First-principles data

| formula | space group | functional | volume [Å³ per atom] | observed |
|---|---|---|---|---|
| K3V(PO4)2 | P-3m1, no. 164 | r2SCAN+U | 13.5 | K3V(PO4)2 (P21/c): volume = 14.64 Å³/atom (diffraction) |
| ZrNi4Ga3 | R-3m, no. 166 | r2SCAN | 13.3 | - |
| ordered Hf0.25Ti0.75 | P6_3/mmc, no. 194 | r2SCAN | 18.6 | - |
| Rb3PbCl5 | Pnma, no. 62 | r2SCAN+rVV10 | 30.8 | volume = 31.65 Å³/atom (diffraction) |
| TiNb3Ga2 | Cmmm | r2SCAN | 16.6 | - |
| CaLa2Se4 | P2/m, no. 10 | r2SCAN+rVV10 | 31.3 | - |
| Sc3SnN | Cmmm, no. 65 | r2SCAN | 18.0 | - |
| Ba4SiBr4 | C2/m, no. 12 | r2SCAN+rVV10 | 38.0 | - |